First-principles data

ZrTi2S4Se2 (space group P3m1) / PBE+D3(BJ) / E_f -1.38 eV per atom
cotunnite HfO2, ε_biax = -1.5% in the (100) plane / PET-MAD-S 1.6 (machine-learned potential) / strain-induced change in total energy 6.246 meV atom⁻¹ / direction-averaged in-plane stress σ_ip (positive for tension) -7.087 GPa
Ag5MnF8 (space group P-1) / PBE+U / E_f -1.65 eV per atom
TiWTaC3 (space group P3m1), ε_biax = -0.5% in the (0001) plane / PET-MAD-S 1.6 (machine-learned potential) / strain-induced change in total energy 0.688 meV atom⁻¹ / direction-averaged in-plane stress σ_ip (positive for tension) -2.074 GPa
Bi2O2S (space group I4/mmm) / LDA / calculated density 9.426 g/cm^3 / average nearest-neighbour interatomic distance 2.462 Å / a 3.792 Å / unit-cell edge length c 11.81 Å / mean bond length between the S site and its 20 nearest neighbours 3.426 Å
GaAl2PAs2 (space group P3m1), under 2 GPa / WC / calculated minimum direct band gap 1.434 eV
SnGe2Te3 (space group P3m1) / SevenNet-l3i5 (machine-learned potential) / average volume per atom 29.9 Å3/atom
TiClF (space group P63/mmc) / PBEsol / mean density of states in a window of roughly ±0.2 eV centred on E_F 0.696 states/eV per atom / electron spin polarization in an energy window around E_F 53.55 % / largest atomic spin magnetic moment 0.855 μ_B
CaMn2As2 (space group P-3m1), ε_biax = +2% in the (0001) plane / PBEsol / largest atomic spin magnetic moment 3.590 μ_B
Ru5Si3 (space group Pbam), uniaxial [001] strain of +1.2% / LDA / average volume per atom 12.6 Å3/atom
In2Ga3TlSb6 (space group Pmm2) / PBE (remark: doubtful: it includes the strain energy of another functional's geometry) / E_f -0.08 eV per atom
AlTaO4 (space group Cmmm), under 6 GPa / HSE06 / calculated VBM–CBM gap 3.42 eV
WAs2 (space group C2/m), ε_biax = -0.8% in the (010) plane / PBE / mean density of states in a window of roughly ±0.2 eV centred on E_F 0.404 states/eV per atom / strain-induced change in total energy 2.286 meV atom⁻¹ / direction-averaged in-plane stress σ_ip (positive for tension) -2.639 GPa
monoclinic WO3 (space group P21/c), +3.6% shear strain between [010] and [100] / r2SCAN (remark: doubtful: the cells may differ in a second way, such as a distortion that only some of them made, so their differences needn't come from the stated change) / calculated VBM–CBM gap 1.51 eV [experiment: unstrained WO3 (P21/c): band gap 2.6 eV (bulk)]
TaW (space group Cmmm) / PET-MAD-S 1.6 (machine-learned potential) / average volume per atom 16.9 Å3/atom
YGa3 (space group Pm-3m), on the lattice of YAl3 / PBEsol (remark: doubtful) / mean Fermi speed 6.517 10⁵ m/s
cubic Ba2BiTaO6 (space group Fm-3m), uniaxial [001] strain of +1.5% / PBE / electron band mass 0.66 mₑ
TaWCo6 (space group P-6m2), ε_biax = +0.75% in the (0001) plane / EAM (force field) / strain-induced change in total energy 1.675 meV atom⁻¹ / direction-averaged in-plane stress σ_ip (positive for tension) 2.865 GPa
ScCu2GaO4 (space group P-3m1) / PBE / average volume per atom 12.2 Å3/atom
InN (space group F-43m) / PBEsol / S-wave velocity of the polycrystalline material 2.768 km/s / Debye temperature from elastic constants 370.3 K [experiment: InN (P63mc): Debye temperature 660 K (298 K)]
TmAs (space group Fm-3m), at the lattice parameters of TmSb / r2SCAN / mean Fermi speed 1.183 10⁵ m/s / electron spin polarization in an energy window around E_F -86.29 % / largest atomic spin magnetic moment 1.557 μ_B
WMoO6 (space group P4/mmm) / PBE / E_f -1.99 eV per atom
TaVO4 (space group P-421m) / PBEsol / mean density of states in a window of roughly ±0.4 eV centred on E_F 0.340 states/eV per atom / electron spin polarization in an energy window around E_F 92.81 % / largest atomic spin magnetic moment 1.726 μ_B
TiCo2Al (space group P4/mmm) / r2SCAN / v_L (polycrystal) 7.078 km/s / S-wave velocity of the polycrystalline material 4.148 km/s / Debye temperature from elastic constants 593.4 K
Zr3Mo2WN6 (space group P3m1) / r2SCAN / calculated VBM–CBM gap 0.00 eV
Pt2Co2SiTi3 (space group Pm) / PET-OMat-S (machine-learned potential) / lowest q = 0 optical phonon frequency ν_opt (minus sign if imaginary) 51.48 1/cm
MgIr2O4 (space group Fd-3m), ε_biax = +2% in the (001) plane / PBEsol (remark: doubtful) / electron band mass 0.52 mₑ
Fe2TeSe (space group R-3m) / PET-OMat-S (machine-learned potential) / K_0 132 GPa
wurtzite CdTe (space group P63mc) / PBEsol / calculated density 5.814 g/cm^3 / average nearest-neighbour interatomic distance 2.812 Å / a 4.587 Å / unit-cell edge length c 7.524 Å / mean bond length between the Te site and its 4 nearest neighbours 2.813 Å [experiment: density 5.9 g/cm³ (wurtzite, 300 K), a = 4.57, c = 7.47 Å (wurtzite, 298 K)]
MnFe2 (space group C2/m) / SCAN (remark: doubtful: it includes the strain energy of another functional's geometry) / E_f 0.14 eV per atom
GaAlAs2 (space group Pmn21) / r2SCAN / average volume per atom 22.8 Å3/atom
GeO2 (space group I41/amd) / PBEsol+U / average volume per atom 10.5 Å3/atom [experiment: GeO2 (P42/mnm): volume 9.26 Å³/atom (diffraction)]